Formula; Space group; System; Theory; Remark; Result; measured
TaMoIr2; Cmmm, orthorhombic; -; r²SCAN; -; "near-Fermi-level density of states (DOS, window half-width ≈ 0.2 eV) 0.701 states/eV per atom; avg. Fermi velocity v_F 5.549 10⁵ m/s; Drude ħω_p (rms average over x, y and z) 7.069 eV; direction-averaged ρλ 7.001 10⁻¹⁶ Ω m²"; -
CoCuAl2; Imm2, orthorhombic; -; GAM; doubtful: it relaxed to a cell whose proportions differ from the given one's by over 8%; "near-Fermi-level density of states (DOS, window half-width ≈ 0.2 eV) 0.435 states/eV per atom; avg. Fermi velocity v_F 3.690 10⁵ m/s; Drude ħω_p (rms average over x, y and z) 4.153 eV; direction-averaged ρλ 13.84 10⁻¹⁶ Ω m²"; -
ZrHfN2; R-3m; -; r²SCAN; -; "near-Fermi-level density of states (DOS, window half-width ≈ 0.2 eV) 0.308 states/eV per atom; avg. Fermi velocity v_F 8.560 10⁵ m/s; Drude ħω_p (rms average over x, y and z) 7.868 eV; unscreened plasma energy in the basal plane 8.204 eV; c-axis Drude plasma frequency 7.148 eV; direction-averaged ρλ 7.802 10⁻¹⁶ Ω m²"; -
AgPt2Si; C2/m, monoclinic; in the RhPt2Si lattice; GGA-PBEsol; -; near-Fermi-level density of states (DOS, window half-width ≈ 0.2 eV) 0.274 states/eV per atom; -
L12 FePt3; Pm-3m, cubic; -1.5% axial strain in the [110] direction; TPSS; not the ground state; "near-Fermi-level density of states (DOS, window half-width ≈ 0.2 eV) 1.022 states/eV per atom; avg. Fermi velocity v_F 3.388 10⁵ m/s; spin polarisation in the vicinity of the Fermi level -35.74 %; maximum site-projected spin moment 3.259 μB"; unstrained FePt3 (Pm-3m): ordered moment = 3.3 μB (for Fe, neutron diffraction)
Pt2SSe2Te; P3m1; -; vdW-DF3-opt2; -; near-Fermi-level density of states (DOS, window half-width ≈ 0.2 eV) 0.327 states/eV per atom; -
Ti3Zr3Au2; R32; on the lattice of Ti3Nb3Au2; r2SCAN+rVV10; -; near-Fermi-level density of states (DOS, window half-width ≈ 0.2 eV) 0.801 states/eV per atom; -
Ag3Zn; I4/mmm; -; LDA; -; "near-Fermi-level density of states (DOS, window half-width ≈ 0.2 eV) 0.278 states/eV per atom; avg. Fermi velocity v_F 13.16 10⁵ m/s"; -